DFT results

Within r2SCAN, Ag3CuIn2 (Pm, monoclinic) (remark: doubtful) is found to have a density of states within about 0.4 eV of the Fermi energy of 0.243 states/eV per atom. Within r2SCAN, Zr3C2 (P-3m1, trigonal) ((11-20) in-plane biaxial strain of +0.75%) (remark: without LO-TO splitting) is found to have a top zone-centre optical mode of 559 cm-1. Within HSE06, MgCd2S2Te (P3m1, trigonal) ((0001) in-plane biaxial strain of +4.5%) is found to have a lowest zone-centre optic mode frequency (negative when imaginary) of 37.21 cm-1. Within r2SCAN, face-centered tetragonal indium (uniaxial strain ∥ [110]: -0.8%) is found to have a density of states within about 0.2 eV of the Fermi energy of 0.409 states/eV per atom, an average band velocity magnitude at E_F of 16.45 10⁵ m/s, a Drude ħω_p (rms average over x, y and z) of 10.67 eV, a mean ρ_0 × λ over crystal directions of 7.367 10⁻¹⁶ Ω m², an E_strain of 0.309 meV atom⁻¹ and a σ_uniaxial (tensile > 0) of -0.456 GPa. As measured, unstrained In (I4/mmm) has a plasma energy of 10.9 eV (unrestricted Drude plus two-Lorentz fit). CaMgC3 (Pmn21) was studied in HSE06 (remark: doubtful: it includes the strain energy of another functional's geometry), where its formation energy equals 0.02 eV/atom. Within SOGGA11, W4Mo3 (R3m, rhombohedral) is found to have a density of states within about 0.2 eV of the Fermi energy of 0.524 states/eV per atom. delafossite YCuO2 (R-3m, rhombohedral) (uniaxial strain ∥ [11-20]: -2%) was studied in PBEsol, where its lowest zone-centre optic mode frequency (negative when imaginary) equals 123.3 cm-1, its average ε_∞ equals 5.087 and its polarization-averaged long-wavelength refractive index equals 2.255. sodium niobate (P4mm, tetragonal) was studied in r2SCAN, where its formation energy equals -2.72 eV/atom. Measurements on NaNbO3 (Pbcm) find a formation enthalpy of -1315.9 kJ/mol (298 K). Sr2LaNbO6 (I4/m, tetragonal) was studied in AM05, where its structural energy difference relative to the R-3 form equals 29.02 meV atom⁻¹. Hf3TaAs (Pm-3m) was studied in vdW-DF, where its computed band gap equals 0.00 eV. Ti3InSi2 (P4/mmm, tetragonal) was studied in r2SCAN, where its density equals 5.492 g/cm³, its mean distance to the closest neighbouring atom equals 2.716 angstrom, its cell length a equals 2.837 angstrom, its length of lattice vector c equals 11.81 angstrom and its Si-site bond length averaged over the 12 nearest neighbours equals 2.750 angstrom. Within PET-OMat-S (machine-learned potential), In6TeS12 (R-3) (remark: doubtful: it relaxed to a cell whose proportions differ from the given one's by over 8%) is found to have a G_H of 10.99 GPa, an aggregate Young's modulus Y (VRH) of 28.73 GPa, a stiffness matrix element C11 of 34.95 GPa, a stiffness matrix element C12 of 13.24 GPa, a stiffness matrix element C13 of 21.30 GPa and a stiffness matrix element C33 of 51.77 GPa.